NbW2MoS8 [P3m1], -3% biaxial strain in the (0001) plane
functional: PBE+D3(BJ)
strain normal to the (0001) plane: 0.962 %

monoclinic ordered Sn₀.₂₅Ge₀.₂₅Si₀.₅O₂ [C2, no. 5], -2% uniaxial deformation along [100]
functional: GGA-PBE
longest distance from O to its first shell of neighbours: 1.771 Å
mean transverse strain: 0.379 %

TiVSi4 [P21/m]
functional: r²SCAN
volume: 13.5 Å³/atom

trigonal niobium molybdenum nitride (NbMoN) [P3m1, no. 156]
functional: DFT-LDA
formation energy: -0.87 eV/atom

tetragonal hafnium oxide (HfO₂) [P4₂/nmc, no. 137], biaxial ε_∥ = -1%, (001) plane
functional: PET-MAD-S 1.6+D3(BJ) (machine-learned potential)
volume: 10.9 Å³/atom
observed: unstrained HfO2 (P21/c): volume 11.53 Å³/atom (diffraction)

monoclinic cesium gold bromide (CsAuBr₃) [C2/m, no. 12]
functional: revTPSS
remark: doubtful: it includes the strain energy of another functional's geometry
formation energy: -0.94 eV/atom

monoclinic ordered Ga₀.₇₅Al₀.₂₅As₀.₇₅Sb₀.₂₅ [Cm, no. 8], +5.4% [010]/[100] shear strain
functional: HSE06@PBE
calculated band gap: 0.98 eV

tetragonal calcium indium arsenide (Ca₂In₃As₃) [P4mm, no. 99]
functional: GGA-PBEsol
lattice constant a: 4.425 Å
lattice constant c: 9.427 Å
density: 5.841 g/cm³
mean distance to the nearest neighbour: 2.968 Å
shortest distance from Ca to its first shell of neighbours: 3.007 Å
longest distance from Ca to its first shell of neighbours: 3.589 Å

rhombohedral ordered Cd₀.₇₅Zn₀.₂₅Se₀.₂₅Te₀.₇₅ [R3m, no. 160]
functional: Stillinger-Weber (force field)
shear modulus (Hill average): 23.21 GPa
Young's modulus (Hill average): 60.15 GPa
elastic constant C11: 82.41 GPa
elastic constant C12: 33.70 GPa
elastic constant C13: 30.84 GPa
elastic constant C33: 85.84 GPa

zinc-blende ZnSe
functional: GGA-PBEsol
volume: 22.3 Å³/atom
observed: volume 22.76 Å³/atom (diffraction)

ordered Zr₀.₂₅Hf₀.₇₅S₂, ultrathin sheet
functional: HSE
electron affinity: 4.94 eV

tetragonal SrHfO₃ [I4/mcm, no. 140], ε = +2.25% along [100], all other strain components zero
functional: HSE06@PBE
calculated smallest direct gap: 5.720 eV
observed: SrHfO3 (Pnma): band gap 6.1 eV (film, spectroscopic ellipsometry)

zinc-blende CdS [F4̄3m, no. 216]
functional: DFT-LDA
electron effective mass: 0.12 m_e
observed: CdS (P63mc): electron mass 0.2 m_e (at Γ)

tetragonal zirconium vanadium nitride (ZrV₄N₅) [I4/mmm, no. 139]
functional: PET-OMat-S (machine-learned potential)
remark: without LO-TO splitting
highest zone-center phonon: 661 cm-1

rhombohedral scandium aluminum antimonide (ScAlSb₂) [R3m, no. 160]
functional: HSE
calculated smallest direct gap: 1.971 eV

cubic W [Im3̄m, no. 229]
functional: GGA-PBE
density of states within about 0.2 eV of the Fermi level: 0.449 states/eV per atom
mean Fermi velocity: 7.867 10⁵ m/s
shear modulus (Hill average): 148.5 GPa
Young's modulus (Hill average): 383.0 GPa
elastic constant C11: 514.2 GPa
elastic constant C12: 198.1 GPa
observed: shear modulus 160 GPa (298 K, annealed), Young's modulus 407 GPa (bcc, 293 K), C11 515 GPa (single crystal), C12 204.4 GPa (single crystal, 300 K)

WMoO6, sheet, +1% biaxial strain in its plane
functional: PET-MAD-S 1.6 (machine-learned potential)
energy relative to the unstrained cell: 3.032 meV/atom
mean in-plane stress, positive in tension: 2.764 N/m

trigonal CoAgCu intermetallic [P3m1, no. 156], +4.5% [112̄0]/[0001] shear strain
functional: AM05
magnetic moment: 0.00 μB/atom

tetragonal TiGeO₄ [P4̄m2, no. 115]
functional: DFT-LDA
volume: 9.4 Å³/atom

monoclinic ordered In₀.₅Ga₀.₅N [Cm, no. 8]
functional: GFN1-xTB (tight binding)
volume: 14.9 Å³/atom

CuAu-ordered CuInSe₂, at a pressure of 1.5 GPa
functional: vdW-DF2
volume: 27.7 Å³/atom
observed: CuInSe2 (I-42d) at ambient pressure: volume 24.30 Å³/atom (293 K, diffraction)

trigonal ordered TaS₁.₅Se₀.₅ [P3m1, no. 156]
functional: DFT-LDA
density of states at the Fermi level: 0.790 states/eV per atom

zirconium molybdenum oxide (ZrMo₂O₈), ultrathin sheet, under an in-plane biaxial strain of +2%
functional: DFT-LDA
electron effective mass: 0.60 m_e

tetragonal ScBSe₃ [I4̄m2, no. 119], ε_biax = +3% in the (001) plane, all other strains zero
functional: GGA-PBE
calculated band gap: 0.00 eV

tetragonal ordered BaZr₀.₅Hf₀.₅O₃ [P4/mmm, no. 123]
functional: SevenNet-0 (machine-learned potential)
volume: 15.1 Å³/atom

tetragonal ordered Mg₀.₅Zn₀.₅Te [P4̄m2, no. 115]
functional: PET-OMAD-S (machine-learned potential)
volume: 30.6 Å³/atom

orthorhombic MnSiN₂ [Pna2₁, no. 33], ferromagnetic
functional: GGA-PBEsol
formation energy: -0.67 eV/atom

rhombohedral manganese oxide (MnO) [R3̄m, no. 166], biaxial ε_∥ = -1%, (0001) plane
functional: r²SCAN
magnetic moment: 0.00 μB/atom

monoclinic W₂MoGeSi₅ [Cm, no. 8], -3% uniaxial deformation along [001]
functional: SevenNet-0 (machine-learned potential)
energy relative to the unstrained cell: 5.904 meV/atom
uniaxial stress, positive in tension: -4.542 GPa

trigonal zirconium molybdenum nitride (ZrMoN₂) [P3̄m1, no. 164]
functional: MACE-MPA-0 (machine-learned potential)
remark: without LO-TO splitting
highest zone-center phonon: 478 cm-1

trigonal Ge₃Ti₅C₅Sn₃ [P3m1, no. 156]
functional: rev-vdW-DF2
calculated band gap: 0.00 eV

orthorhombic ordered PbHf₀.₅Ti₀.₅O₃ [Pmm2, no. 25]
functional: r²SCAN
formation energy: -2.64 eV/atom